Computed values

MACE-MPA-0 (machine-learned potential) run on PtIr5 (space group P4/mmm, No. 123) finished: cell volume per atom = 14.5 Å³ per atom
DFT (r2SCAN) run on cobalt monoboride (space group Pnma, No. 62) finished: cell volume per atom = 7.6 Å³ per atom; vs experiment: volume 7.86 Å³/atom (diffraction)
DFT-PBEsol run on Au2InSn (space group Pm), Pm order with 0% unlike pairs finished: cell volume per atom = 22.5 Å³ per atom
PET-OMat-S (machine-learned potential) run on Pd3Cr (space group I4/mmm, No. 139), pressurized to 5 GPa finished: cell volume per atom = 14.3 Å³ per atom
r²SCAN-L run on Ti6O (space group P-31m) finished: cell volume per atom = 15.2 Å³ per atom; vs experiment: volume 15.43 Å³/atom (diffraction)
DFT (r2SCAN) run on GeSi2 (space group P-3m1, No. 164), (0001) biaxial strain, ε = +1.2% finished: cell volume per atom = 21.4 Å³ per atom
SevenNet-l3i5 (machine-learned potential) run on Ti2YAs3 (space group I4/mmm, No. 139) finished: cell volume per atom = 19.9 Å³ per atom
DFT (r2SCAN) run on W2MoHfSi4 (space group Pmmm, No. 47) finished: cell volume per atom = 15.0 Å³ per atom
DFT-PBEsol run on Co8Ta (space group I4/mmm, No. 139), moments aligned ferromagnetically finished: cell volume per atom = 11.0 Å³ per atom
r²SCAN+rVV10 run on Sn2As2Se5 (space group P-3m1, No. 164), ordered P-3m1 structure with 14% unlike-atom pairs finished: cell volume per atom = 25.5 Å³ per atom
PET-OMat-S (machine-learned potential) run on ordered KPbAs0.5Sb0.25P0.25 (space group Cm, No. 8) finished: cell volume per atom = 35.4 Å³ per atom
DFT (r2SCAN) run on W4BC (space group P2/c, No. 13), (100) biaxial strain, ε = -0.75% finished: cell volume per atom = 12.7 Å³ per atom
DFT (r2SCAN) run on Pd4Zn3Al (space group I4/mmm) finished: cell volume per atom = 14.0 Å³ per atom
DFT-PBEsol run on ZrTiCN (space group R3m, No. 160), uniaxially strained by -1.6% along [1-100] finished: cell volume per atom = 10.9 Å³ per atom
SevenNet-0 (machine-learned potential) run on ordered Cd0.2Zn0.8Se0.6Te0.4 (space group Cm, No. 8), (001) biaxial strain, ε = +1.6% finished: cell volume per atom = 27.4 Å³ per atom
SOGGA run on Ag6CaGe2 (space group P4/mmm, No. 123), (001) biaxial strain, ε = -1% finished: cell volume per atom = 18.1 Å³ per atom
vdW-DF2 run on YCuS2 (space group P-4m2, No. 115) finished: cell volume per atom = 25.6 Å³ per atom; vs experiment: YCuS2 (Pnma): volume 21.06 Å³/atom (diffraction)
PET-OMat-S (machine-learned potential) run on Zr2TiV2N5 (space group R3m, No. 160), uniaxially strained by -1.5% along [0001] finished: cell volume per atom = 10.3 Å³ per atom
MACE-MPA-0 (machine-learned potential) run on SrCuMnGe2 (space group I-4m2) finished: cell volume per atom = 19.6 Å³ per atom
DFT (r2SCAN) run on NaLaTi2O6 (space group P4/mmm) finished: cell volume per atom = 11.7 Å³ per atom
DFT (r2SCAN) run on ZnCo2Lu3 (space group P4/mmm, No. 123) finished: cell volume per atom = 18.7 Å³ per atom
DFT (r2SCAN) run on ordered In0.5Ga0.5As0.5Sb0.5 (space group P3m1, No. 156) finished: cell volume per atom = 28.9 Å³ per atom
DFT-PBEsol run on Au4SrSb2 (space group R-3m, No. 166) finished: cell volume per atom = 22.6 Å³ per atom
MS-PBEl run on Al3AgTi (space group P3m1, No. 156) finished: cell volume per atom = 18.2 Å³ per atom